First-principles data

crystal & space group & method & volume [Å³/atom] & observed \\
\hline
Ba4Au2Sc2HfO8 & C2/m & r²SCAN & 17.5 & - \\
GaV(P2O7)2 & P21 & r2SCAN+rVV10 & 11.7 & - \\
Pb11In6SnTe12I6 & P2 & r2SCAN+rVV10 & 35.8 & - \\
Hf₃CoIrCuInSb₂ & No. 156 & r²SCAN & 19.6 & - \\
Cs₂CaCl₄ & No. 62 & r²SCAN & 39.4 & - \\
Ti₁₁Mo₅N₁₅ & No. 99 & PBEsol & 9.7 & - \\
In₃W₂Se₇ & No. 174 & r²SCAN & 27.0 & - \\
wittichenite BiCu₃S₃ & - & r²SCAN & 19.2 & volume = 19.26 Å³/atom (diffraction) \\